r²SCAN run on Y3CaSi4C2 in P2/m, monoclinic finished: highest vibration at Γ, without the longitudinal shift = 1604 cm⁻¹, lowest optical vibration = 80 cm⁻¹, root-mean-square frequency of the vibrations = 387 cm⁻¹
r²SCAN run on Tl3RhSr in I4mm, tetragonal finished: highest vibration at Γ, without the longitudinal shift = 191 cm⁻¹, lowest optical vibration = 37 cm⁻¹, frequency of Sr in step with its own copies = 78 cm⁻¹
r²SCAN run on ThW2O8 in I4/m finished: highest vibration at Γ, without the longitudinal shift = 1016 cm⁻¹, strongest Raman line between 700 and 1400 cm⁻¹ = 806 cm⁻¹, scattering efficiency of the strongest Raman line between 700 and 1400 cm⁻¹ = 174.6 10⁻⁹ per cm and steradian, scattering efficiency of all the Raman lines between 700 and 1400 cm⁻¹, longitudinal ones aside = 382.1 10⁻⁹ per cm and steradian, share of the strongest Raman line between 700 and 1400 cm⁻¹ in the spectrum's area = 27 %
r²SCAN run on LuSI in Pmmn finished: highest vibration at Γ, without the longitudinal shift = 325 cm⁻¹, strongest Raman line between 120 and 400 cm⁻¹ = 156 cm⁻¹, scattering efficiency of the strongest Raman line between 120 and 400 cm⁻¹ = 303.7 10⁻⁹ per cm and steradian, scattering efficiency of all the Raman lines between 120 and 400 cm⁻¹, longitudinal ones aside = 548.0 10⁻⁹ per cm and steradian, share of the strongest Raman line between 120 and 400 cm⁻¹ in the spectrum's area = 35 %
r²SCAN run on Rb2SbF5 in Cmcm finished: highest vibration at Γ, without the longitudinal shift = 541 cm⁻¹, strongest Raman line between 120 and 400 cm⁻¹ = 383 cm⁻¹, scattering efficiency of the strongest Raman line between 120 and 400 cm⁻¹ = 12.2 10⁻⁹ per cm and steradian, scattering efficiency of all the Raman lines between 120 and 400 cm⁻¹, longitudinal ones aside = 36.4 10⁻⁹ per cm and steradian, share of the strongest Raman line between 120 and 400 cm⁻¹ in the spectrum's area = 13 %
r²SCAN run on Ni3MgH in Pm-3m, cubic finished: highest vibration at Γ, without the longitudinal shift = 681 cm⁻¹, lowest optical vibration = 187 cm⁻¹, frequency of H in step with its own copies = 673 cm⁻¹
r²SCAN+rVV10 run on Rb3As2Cl9 in P-3m1, trigonal finished: highest vibration at Γ, without the longitudinal shift = 328 cm⁻¹, strongest Raman line between 120 and 400 cm⁻¹ = 265 cm⁻¹, scattering efficiency of the strongest Raman line between 120 and 400 cm⁻¹ = 1419.3 10⁻⁹ per cm and steradian, scattering efficiency of all the Raman lines between 120 and 400 cm⁻¹, longitudinal ones aside = 3070.8 10⁻⁹ per cm and steradian, share of the strongest Raman line between 120 and 400 cm⁻¹ in the spectrum's area = 37 %
r²SCAN run on Heusler Ni2LiGe finished: highest vibration at Γ, without the longitudinal shift = 468 cm⁻¹, lowest optical vibration = 172 cm⁻¹, root-mean-square frequency of the vibrations = 275 cm⁻¹
r²SCAN run on Ca4NCl5 in C2/m, monoclinic finished: highest vibration at Γ, without the longitudinal shift = 407 cm⁻¹, strongest Raman line between 120 and 400 cm⁻¹ = 170 cm⁻¹, scattering efficiency of the strongest Raman line between 120 and 400 cm⁻¹ = 76.9 10⁻⁹ per cm and steradian, scattering efficiency of all the Raman lines between 120 and 400 cm⁻¹, longitudinal ones aside = 239.6 10⁻⁹ per cm and steradian, share of the strongest Raman line between 120 and 400 cm⁻¹ in the spectrum's area = 31 %
r²SCAN run on InCuBa2H4 in Amm2, orthorhombic finished: highest vibration at Γ, without the longitudinal shift = 1390 cm⁻¹
r²SCAN run on PdLi2Si3 in P6_3/mmc, hexagonal finished: highest vibration at Γ, without the longitudinal shift = 491 cm⁻¹, lowest optical vibration = 142 cm⁻¹, root-mean-square frequency of the vibrations = 264 cm⁻¹
r²SCAN run on In4PtSr in Cmcm, orthorhombic finished: highest vibration at Γ, without the longitudinal shift = 176 cm⁻¹, lowest optical vibration = 41 cm⁻¹, frequency of Sr in step with its own copies = 111 cm⁻¹
r²SCAN run on In2MgCl4 in Fd-3m, cubic finished: highest vibration at Γ, without the longitudinal shift = 336 cm⁻¹, frequency of the strongest infrared line = 321 cm⁻¹, share of the strongest infrared line in the strength of all = 64 %, strength of the strongest infrared line = 980 km/mol per formula unit, strength per volume of all the infrared lines = 6.91 km/mol per Å³
r²SCAN run on α-PbF2 in Pnma finished: highest vibration at Γ, without the longitudinal shift = 357 cm⁻¹, strongest Raman line between 120 and 400 cm⁻¹ = 177 cm⁻¹, scattering efficiency of the strongest Raman line between 120 and 400 cm⁻¹ = 92.6 10⁻⁹ per cm and steradian, scattering efficiency of all the Raman lines between 120 and 400 cm⁻¹, longitudinal ones aside = 226.5 10⁻⁹ per cm and steradian, share of the strongest Raman line between 120 and 400 cm⁻¹ in the spectrum's area = 31 %; vs expt.: PbF2 (Fm-3m): highest zone-centre phonon = 257 cm⁻¹ (300 K, Raman scattering)
r²SCAN run on CsRbSeO4 in C2/m finished: highest vibration at Γ, without the longitudinal shift = 858 cm⁻¹, frequency of the strongest infrared line = 855 cm⁻¹, share of the strongest infrared line in the strength of all = 24 %, strength of the strongest infrared line = 493 km/mol per formula unit, strength per volume of all the infrared lines = 14.33 km/mol per Å³
r²SCAN+rVV10 run on Ge2ON2 in Cmc21 finished: highest vibration at Γ, without the longitudinal shift = 911 cm⁻¹, strongest Raman line between 120 and 400 cm⁻¹ = 220 cm⁻¹, scattering efficiency of the strongest Raman line between 120 and 400 cm⁻¹ = 354.2 10⁻⁹ per cm and steradian, scattering efficiency of all the Raman lines between 120 and 400 cm⁻¹, longitudinal ones aside = 485.6 10⁻⁹ per cm and steradian, share of the strongest Raman line between 120 and 400 cm⁻¹ in the spectrum's area = 63 %
r²SCAN+rVV10 run on CaNaAs in P4/nmm, tetragonal finished: highest vibration at Γ, without the longitudinal shift = 241 cm⁻¹, frequency of the strongest Raman line = 95 cm⁻¹, scattering efficiency of the strongest Raman line above 50 cm⁻¹ = 578.5 10⁻⁹ per cm and steradian, scattering efficiency of all the Raman lines above 50 cm⁻¹, longitudinal ones aside = 1459.6 10⁻⁹ per cm and steradian, share of the strongest Raman line in the area of all above 50 cm⁻¹, longitudinal ones aside = 40 %
r²SCAN+rVV10 run on SiOSe in P2_1/c, monoclinic finished: highest vibration at Γ, without the longitudinal shift = 1099 cm⁻¹, strongest Raman line between 120 and 400 cm⁻¹ = 329 cm⁻¹, scattering efficiency of the strongest Raman line between 120 and 400 cm⁻¹ = 256.9 10⁻⁹ per cm and steradian, scattering efficiency of all the Raman lines between 120 and 400 cm⁻¹, longitudinal ones aside = 693.6 10⁻⁹ per cm and steradian, share of the strongest Raman line between 120 and 400 cm⁻¹ in the spectrum's area = 19 %
r²SCAN+rVV10 run on RhLiCs2Cl6 in P-3m1, trigonal finished: highest vibration at Γ, without the longitudinal shift = 355 cm⁻¹, frequency of the strongest Raman line = 305 cm⁻¹, scattering efficiency of the strongest Raman line above 50 cm⁻¹ = 274.5 10⁻⁹ per cm and steradian, scattering efficiency of all the Raman lines above 50 cm⁻¹, longitudinal ones aside = 821.8 10⁻⁹ per cm and steradian, share of the strongest Raman line in the area of all above 50 cm⁻¹, longitudinal ones aside = 33 %
r²SCAN run on Pb2Mg4CaGe in R-3m, rhombohedral finished: highest vibration at Γ, without the longitudinal shift = 245 cm⁻¹, lowest optical vibration = 49 cm⁻¹, frequency of Ca in step with its own copies = 118 cm⁻¹
r²SCAN run on Pd2SrP4 in I4/mmm, tetragonal finished: highest vibration at Γ, without the longitudinal shift = 511 cm⁻¹, lowest optical vibration = 68 cm⁻¹, frequency of Sr in step with its own copies = 91 cm⁻¹
r²SCAN+rVV10 run on indium(III) arsenate (InAsO4) in I-4, tetragonal finished: highest vibration at Γ, without the longitudinal shift = 860 cm⁻¹, strongest Raman line between 120 and 400 cm⁻¹ = 397 cm⁻¹, scattering efficiency of the strongest Raman line between 120 and 400 cm⁻¹ = 310.2 10⁻⁹ per cm and steradian, scattering efficiency of all the Raman lines between 120 and 400 cm⁻¹, longitudinal ones aside = 376.8 10⁻⁹ per cm and steradian, share of the strongest Raman line between 120 and 400 cm⁻¹ in the spectrum's area = 68 %
r²SCAN+rVV10 run on AcLaBr4F2 in P-6m2, hexagonal finished: highest vibration at Γ, without the longitudinal shift = 325 cm⁻¹, strongest Raman line between 120 and 400 cm⁻¹ = 143 cm⁻¹, scattering efficiency of the strongest Raman line between 120 and 400 cm⁻¹ = 216.8 10⁻⁹ per cm and steradian, scattering efficiency of all the Raman lines between 120 and 400 cm⁻¹, longitudinal ones aside = 229.4 10⁻⁹ per cm and steradian, share of the strongest Raman line between 120 and 400 cm⁻¹ in the spectrum's area = 67 %
r²SCAN+rVV10 run on HgBeCl4 in P42/m finished: highest vibration at Γ, without the longitudinal shift = 688 cm⁻¹, strongest Raman line between 120 and 400 cm⁻¹ = 337 cm⁻¹, scattering efficiency of the strongest Raman line between 120 and 400 cm⁻¹ = 182.8 10⁻⁹ per cm and steradian, scattering efficiency of all the Raman lines between 120 and 400 cm⁻¹, longitudinal ones aside = 340.8 10⁻⁹ per cm and steradian, share of the strongest Raman line between 120 and 400 cm⁻¹ in the spectrum's area = 19 %
r²SCAN run on CoKRbH5 in Imma, orthorhombic finished: highest vibration at Γ, without the longitudinal shift = 1777 cm⁻¹, frequency of the strongest infrared line = 854 cm⁻¹, share of the strongest infrared line in the strength of all = 26 %, strength of the strongest infrared line = 3239 km/mol per formula unit, strength per volume of all the infrared lines = 104.33 km/mol per Å³
r²SCAN run on ilmenite-type sodium niobium oxide in R-3, rhombohedral finished: highest vibration at Γ, without the longitudinal shift = 795 cm⁻¹, strongest Raman line between 120 and 400 cm⁻¹ = 286 cm⁻¹, scattering efficiency of the strongest Raman line between 120 and 400 cm⁻¹ = 92.7 10⁻⁹ per cm and steradian, scattering efficiency of all the Raman lines between 120 and 400 cm⁻¹, longitudinal ones aside = 283.9 10⁻⁹ per cm and steradian, share of the strongest Raman line between 120 and 400 cm⁻¹ in the spectrum's area = 10 %
r²SCAN run on Li2CuSiP in Imm2 finished: highest vibration at Γ, without the longitudinal shift = 520 cm⁻¹, lowest optical vibration = 152 cm⁻¹, root-mean-square frequency of the vibrations = 290 cm⁻¹
r²SCAN run on Cs2RbBiF6 in P21/c finished: highest vibration at Γ, without the longitudinal shift = 437 cm⁻¹, strongest Raman line between 120 and 400 cm⁻¹ = 166 cm⁻¹, scattering efficiency of the strongest Raman line between 120 and 400 cm⁻¹ = 13.8 10⁻⁹ per cm and steradian, scattering efficiency of all the Raman lines between 120 and 400 cm⁻¹, longitudinal ones aside = 50.0 10⁻⁹ per cm and steradian, share of the strongest Raman line between 120 and 400 cm⁻¹ in the spectrum's area = 15 %
r²SCAN run on Ni2Ta2H3 in Pmc2_1, orthorhombic finished: highest vibration at Γ, without the longitudinal shift = 1599 cm⁻¹, lowest optical vibration = 68 cm⁻¹, frequency of H in step with its own copies = 1307 cm⁻¹
r²SCAN+rVV10 run on magnesium dibromide (MgBr2) in Ibam, orthorhombic finished: highest vibration at Γ, without the longitudinal shift = 360 cm⁻¹, strongest Raman line between 120 and 400 cm⁻¹ = 166 cm⁻¹, scattering efficiency of the strongest Raman line between 120 and 400 cm⁻¹ = 163.4 10⁻⁹ per cm and steradian, scattering efficiency of all the Raman lines between 120 and 400 cm⁻¹, longitudinal ones aside = 209.1 10⁻⁹ per cm and steradian, share of the strongest Raman line between 120 and 400 cm⁻¹ in the spectrum's area = 63 %
r²SCAN run on beta-nickel monohydride finished: highest vibration at Γ, without the longitudinal shift = 543 cm⁻¹, lowest optical vibration = 543 cm⁻¹, frequency of H in step with its own copies = 538 cm⁻¹
r²SCAN run on CdTi3B4 in R-3m, rhombohedral finished: highest vibration at Γ, without the longitudinal shift = 903 cm⁻¹, lowest optical vibration = 77 cm⁻¹, root-mean-square frequency of the vibrations = 493 cm⁻¹